Simulation summary

crystal; space group; case; theory; remark; result; observed
K5H4Br; No. 166; -; DD-r2SCANH; -; "photon energy at which the absorption coefficient reaches 10 μm⁻¹ 6.346 eV; reflectance at 589 nm 4.373 %; refractive index at 589 nm 1.529; extinction coefficient at 589 nm 0.000; refractive index at 193 nm 2.132; extinction coefficient at 193 nm 0.252"; -
NiPtIr2Si4; No. 38; -; LDA; -; N(E) within ~0.2 eV of E_F 0.294 states/eV per atom; -
ZnCdSr2O2Se2; No. 156; -; GGA-PBEsol; without LO-TO splitting; top zone-centre optical mode 572 cm-1; -
Mg5Pd4Fe; P4/mmm; -; r²SCAN; -; theoretical E_g 0.00 eV; -
C7H5Br2NO2; No. 2; under uniaxial strain of -1.5% in the [001] direction; HSE06+D3(BJ); doubtful; electron effective mass m* 4.83 m_0; -
ZrAg2Rb2Se4; No. 21; P = 2 GPa; r²SCAN; -; cell volume per atom 28.4 A^3/atom; -
Sr4MgZn3; P4/mmm; -; GGA-PBEsol; -; N(E) within ~0.4 eV of E_F 0.745 states/eV per atom; -
AlAg5NiRu; No. 25; -; GGA-PBEsol; -; enthalpy of formation 0.18 eV atom⁻¹; -
YGa3B4O12; R32; at 16 GPa; GGA-PBEsol; -; cell volume per atom 8.9 A^3/atom; -
AlGaIn2P4; No. 160; under biaxial strain of -0.8% in the (0001) plane; PET-OMAD-S (machine-learned potential); -; "E(ε) − E(0) 1.378 meV/atom; mean in-plane normal stress in the tension-positive convention -1.222 GPa"; -
BaSnF6; Fm-3m; +0.8% biaxial strain in the (111) plane; HSE; -; cell volume per atom 23.8 A^3/atom; -
Na3Ba3Sb2Bi; No. 189; -; optB88-vdW; -; electron effective mass m* 0.12 m_0; -
CuUP2; No. 139; +4.5% (001) biaxial strain, out-of-plane dimension fixed; r²SCAN; -; net magnetic moment μ 0.52 μB per atom; CuUP2 (I4/mmm): net moment = 0.245 μB/atom (by magnetic measurements, on a single crystal)
Cu2TeBr6; No. 148; -; HSE06+D3(BJ); -; electron effective mass m* 0.65 m_0; -
ZnIr3La4; No. 25; under uniaxial strain of +4.5% in the [100] direction; r²SCAN; -; "N(E) within ~0.2 eV of E_F 0.652 states/eV per atom; E(ε) − E(0) 9.026 meV/atom; uniaxial stress (+ tensile, − compressive) 2.593 GPa"; -
PdNiHf8; No. 123; +2% uniaxial deformation along [110], cell otherwise fixed; r²SCAN; -; theoretical E_g 0.00 eV; -
InGeTe3; No. 162; under biaxial strain of +0.5% in the (0001) plane; r2SCAN+rVV10; -; cell volume per atom 32.2 A^3/atom; -
Ga10Cu3FeBa2; No. 8; P = 2.5 GPa; r²SCAN; -; "maximum first-shell bond length around copper 2.600 Å; ΔV/V -3.492 %"; -
CuMn4V5; No. 123; P = 9 GPa; SevenNet-l3i5 (machine-learned potential); -; cell volume per atom 11.6 A^3/atom; -
TiNa2F6; No. 162; -; GGA-PBEsol; -; "Voigt–Reuss–Hill shear modulus 25.16 GPa; Young's modulus (Voigt–Reuss–Hill average) 64.14 GPa; C11 73.63 GPa; C12 27.48 GPa; C13 36.58 GPa"; -
GaHgZnV; No. 139; -; vdW-DF-cx; -; N(E) within ~0.4 eV of E_F 0.591 states/eV per atom; -
IrSr3C3P2N; No. 6; -; SCAN0; -; theoretical E_g 1.25 eV; -
TaTiSi3C5; Cm; -; LDA; doubtful: it includes the strain energy of another functional's geometry; enthalpy of formation -0.03 eV atom⁻¹; -
C18H12CuS12; No. 2; -; LDA; -; N(E) within ~0.4 eV of E_F 0.127 states/eV per atom; -